Simulation summary

| Compound | Space group | System | Theory | Remark | Result | experiment |
|---|---|---|---|---|---|---|
| BaI4V | P2/m | - | rev-vdW-DF2 | - | bulk modulus 14 GPa | - |
| CoHg3Ti4 | P4/mmm | - | DFT (r2SCAN) | doubtful: two programs disagree under PBEsol | lattice constant a 3.074 Å; lattice constant c 14.71 Å | - |
| CH6BF4N3 | R3m | at 6 GPa | HSE06+D3 | - | volume 7.4 Å³/atom | CH6BF4N3 (R3m) at ambient pressure: volume 9.73 Å³/atom (diffraction) |
| Al4Co5CuTiW | Pmmm | - | optPBE-vdW | - | density of states within about 0.4 eV of the Fermi level 0.634 states/eV per atom; spin polarisation near the Fermi level 8.83 %; largest spin moment on one atom 0.470 μB | - |
| SnGe6S2Se5 | C2/m | - | DFT-PBEsol | - | volume 21.5 Å³/atom | - |
| C5H3IN2O2 | P1 | pressurized to 4 GPa | TASK | doubtful | hole mass (harmonic mean over directions) 1.178 m_e | - |
| N2O (nitrous oxide) | Pnma | pressurized to 8 GPa | PET-OMAD-S+D3(BJ) (machine-learned potential) | - | volume 10.3 Å³/atom | - |
| C14H8Se2 | Pbca | - | N12 | - | hole mass (harmonic mean over directions) 1.883 m_e | - |
| LiTaO3 | R-3c | +2.25% shear strain between [0001] and [1-100] | GW (G0W0@PBE) | - | calculated smallest direct gap 4.681 eV | unstrained LiTaO3 (R3c): smallest direct gap 4.9 eV (298 K) |
| ZnPo | F-43m | - | DFT (r2SCAN) | - | volume 31.6 Å³/atom | volume 31.39 Å³/atom (diffraction) |
| BiCd2O6Sb | R-3 | - | DFT-PBEsol | - | calculated smallest direct gap 1.860 eV | - |
| CoMoPt2 | Pmm2 | ↑↓↑↓ spin order | hybrid DFT (HSE06) | - | calculated band gap 0.00 eV | - |